1. Y2Ge2O7 [P43212]: r²SCAN+rVV10 volume per atom 13.0 Å3/atom [experiment: volume = 13.01 Å³/atom (295 K, diffraction)]
2. WS4 [Ibam]: r²SCAN+rVV10 volume per atom 20.6 Å3/atom